Tl-doped SnSe (10^19.04 cm⁻³) grown at 300 °C with an anion share of 1
functional: VASP (PBEsol)
remark: in holes, at the solubility limit
common logarithm of the doping limit per cubic centimetre: 20.65

LaCuSn (P63/mmc), (10-12) surface
functional: RPBE
H adsorption energy (RPBE): -0.78 eV

PtPb (P63/mmc), (10-10) surface
functional: PET-MAD, on a structure that it relaxed and DFT didn't
H adsorption energy from a machine-learned potential (structure relaxed with the same potential): -0.49 eV
S adsorption energy from a machine-learned potential (structure relaxed with the same potential): -0.79 eV
adsorption energy of H relative to that of S from a machine-learned potential (structures relaxed with the same potential): 0.31 eV

GaSb–GaAs alloy (20% GaAs) doped with Zn to 10^19.3 cm⁻³, grown at 600 °C, anion share 0.9 and a hydrogen partial pressure of 10^−1 bar, with a post-growth anneal at 400 °C
functional: our DFT code (r2SCAN)
remark: in holes, at the solubility limit
common logarithm of the doping limit per cubic centimetre: 20.69

rhombohedral CuSbF6 (R-3, no. 148)
functional: DFT (r2SCAN)
ρ_calc: 4.17 g/cm^3
formation energy with respect to competing phases: 58 meV atom⁻¹
cohesive energy (E_coh): 3.64 eV/atom
DOS at the Fermi level: 0.17 per eV per atom

tetragonal TaAu2 (P4/nmm, no. 129)
functional: DFT (r2SCAN)
formation energy: -0.10 eV/atom

tetragonal CaHg2F6 (I4/mmm, no. 139)
functional: r2SCAN+rVV10
formation energy: -2.53 eV/atom

tetragonal InSbO4 (I41md, no. 109)
functional: optB86b-vdW
volume per atom: 12.5 Å³ per atom

tetragonal NdNi2P2 (I4/mmm, no. 139)
functional: DFT (r2SCAN)
remark: 4f moments left out
magnetic moment per atom: 0.00 Bohr magnetons per atom

tetragonal K2CdBr2F2 (I4/mmm, no. 139)
functional: DFT (r2SCAN)
m_e*: 0.47 m_0

Au5Sn (R32), (01-12) surface
functional: DFT (PBE)
γ_surf: 0.58 J/m2

monoclinic Ca2YF7 (C2, no. 5)
functional: PBEsol ΔSCF, scaled to measurement
lowest Ce³⁺ 4f–5d absorption energy: 4.98 eV
E_em(Ce³⁺, 5d → 4f): 3.83 eV

tetragonal Ta4N5 (I4/m, no. 87), compare: mixture
functional: RPBE
GGA-RPBE atomic volume: 11.47 Å³ per atom
RPBE enthalpy of formation ΔH_f at 0 K: -0.906 eV/atom

tetragonal TiSb2 (I4/mcm, no. 140)
functional: DFT (PBE)
formation energy: -0.39 eV/atom

hexagonal NbRh11 (P-62m, no. 189)
functional: DFT (PBE)
ρ_calc: 11.82 g/cm^3
cohesive energy (E_coh): 5.97 eV/atom
DOS at the Fermi level: 1.42 per eV per atom

orthorhombic CsPH2 (Imm2, no. 44)
functional: DFT (r2SCAN)
formation energy: -0.37 eV/atom